Calculations on a (11-22) slab of Nb2Mn3Al (P63/mmc) with r²SCAN yield a work function of 4.07 eV.

With r²SCAN, we obtain for the (0001) surface of ScNiBe2 (R-3m) (no spin) a work function of 2.93 eV.

Calculations on a (10-12) slab of Zr3Os3Si2B (P-62m) with r²SCAN yield a work function of 3.76 eV.

With r²SCAN+rVV10, we obtain for a (1 1 0) slab of CsVSe2 (I-42d) a work function of 2.64 eV.

Calculations on a (11-20) slab of Ta3Fe3BiSb2 (P3m1) (spin polarization neglected) with r²SCAN yield a work function of 4.15 eV.

Calculations on the (011) surface of orthorhombic NiGe (Pnma) (no spin) with r²SCAN yield a work function of 4.74 eV.

With r²SCAN, we obtain for the (211) surface of B2 AuZn (Pm-3m) a work function of 4.72 eV.

Calculations on the (0001) surface of ScNi3H (P63/mmc) (no spin) with r²SCAN yield a work function of 4.54 eV.

With r²SCAN, we obtain for a (10-12) slab of Sc3PtZn2 (P-3m1) a work function of 3.86 eV.

Calculations on a (1 1 1) slab of LuMnAsTe (P4/nmm) with r²SCAN+rVV10 yield a work function of 4.03 eV.

With r²SCAN, we obtain for a (0 2 1) slab of LiV7As8 (C2/m) a work function of 4.96 eV.

With r²SCAN, we obtain for a (1 0 3) slab of Mo3Mn (P4/mmm) a work function of 4.31 eV.

With r²SCAN, we obtain for a (1 0 3) slab of MnFe2 (I4/mmm) a work function of 4.48 eV.

Calculations on a (0 1 0) slab of ZrPd2Pt (Cmcm) with r²SCAN yield a work function of 4.78 eV.

With r²SCAN, we obtain for a (1 0 1) slab of Mn2C (Pnnm) a work function of 3.55 eV.

With r²SCAN, we obtain for a (10-10) slab of YSc2Bi2Te (P63/mmc) a work function of 3.81 eV.

Calculations on a (01-14) slab of Cr2Ru3Al (P-3m1) with PBEsol yield a work function of 4.46 eV.

With r²SCAN, we obtain for a (11-20) slab of Fe3Bi (P63/mmc) a work function of 4.06 eV.

Calculations on a (2 1 0) slab of TaNb4Fe4As4 (I4/m) with r²SCAN yield a work function of 4.20 eV.

Calculations on a (1 3 0) slab of LuScVFe3 (Cmc21) with r²SCAN yield a work function of 3.44 eV.

In the lab, TiPt3 (Pm-3m) shows a work function of 5.02 eV (single crystal, (111) face, ultraviolet photoelectron spectroscopy). With r²SCAN, we obtain for the (221) surface of L12 TiPt3 (Pm-3m) a work function of 4.80 eV.

With r²SCAN, we obtain for a (3 2 1) slab of TiW4Si3 (I4/mcm) a work function of 4.35 eV.

With r²SCAN, we obtain for a (0 1 1) slab of RuSb (Pnma) a work function of 4.80 eV.

Calculations on a (1 1 0) slab of Mg2Pd2H (Cmce) with PBEsol yield a work function of 3.66 eV.

With r²SCAN, we obtain for a (1 0 4) slab of Co3Ni4Cu (P4/mmm) a work function of 4.97 eV.

With r²SCAN, we obtain for the (001) surface of HfPtCu (Pnma) a work function of 4.83 eV.

With PBEsol, we obtain for a (1 1 2) slab of Zr2Ir3Pt3 (Pmmm) a work function of 5.02 eV.

With PBEsol, we obtain for a (2 1 0) slab of NbNiAs (Pnma) (spin polarization neglected) a work function of 4.46 eV.

With r²SCAN, we obtain for a (1 0 2) slab of TiMnCo4Ge2 (I41/amd) a work function of 4.48 eV.

With r²SCAN, we obtain for a (0 1 1) slab of WNiBe (Pnma) (spin polarization neglected) a work function of 4.99 eV.

With r²SCAN, we obtain for a (1 0 0) slab of LiFe4N4 (P-4) a work function of 3.57 eV.

With r²SCAN, we obtain for the (110) surface of CrTe (Fm-3m) a work function of 4.28 eV.